Computed values

compound & space group & system & observed & method & remark & work function Φ [eV] \\
\hline
orthorhombic MoWO$_6$ & Amm2 & freestanding sheet, 1-layer slab & - & DFT-LDA & doubtful & 8.84 \\
LuNbS₆ & Pm, no. 6 & two-dimensional (2D) nanosheet, layer count 1 & - & PBE+D3(BJ) & - & 5.85 \\
monoclinic TiZrSi$_2$(0 1 0) & P2$_1$/m & 7.4 Å thick & - & BLYP & - & 3.11 \\
tetragonal Pb$_2$Rh(1 0 1) & I4/mcm & 11.0 Å thick & - & DFT (PBEsol) & - & 4.11 \\
NaGa4 & - & (100) film, about 8 Å thick & - & optB88-vdW & - & 4.01 \\
ScInN2 & - & (100) film, about 10 Å thick ({110} on the underlying cubic axes), with Al for the outermost Sc & - & DFT (PBEsol) & - & 5.15 \\
Ca2N & - & (11-20) film, about 9 Å thick & - & DFT (PBE) & - & 2.34 \\
orthorhombic RbCs$_2$(0 1 0) & Fmmm & 18.9 Å thick & - & DFT (PBE) & - & 2.05 \\
B2 VMn(1 1 0) & - & 12.1 Å thick & - & DFT (PBE) & doubtful & 4.74 \\
β-FeB & Pnma & (001) surface, 8.0 Å film & FeB (Pnma): work function 3.6 eV & DFT (PBE) & - & 4.69 \\
Ag & - & (0001) slab, thickness t ≈ 7 Å & - & WC & - & 4.75 \\
cubic Rh(1 1 0) & Fm-3m & 8.0 Å thick & work function 4.8 eV ((110) face) & DFT (PBE) & - & 4.47 \\
orthorhombic Al$_3$CoRu$_2$(1 0 0) & Cmmm & 8.3 Å thick & - & DFT (PBEsol) & - & 4.82 \\
tetragonal CuZrSiAs(1 0 0) & P4/nmm & 3.6 Å thick & - & DFT (PBEsol) & - & 4.76 \\
rhombohedral ZnSiP$_2$(11-20) & R3m & 5.7 Å thick & - & DFT (PBEsol) & - & 5.43 \\
hexagonal Ag$_2$O(11-20) & - & 12.8 Å thick & - & DFT (PBE) & - & 5.01 \\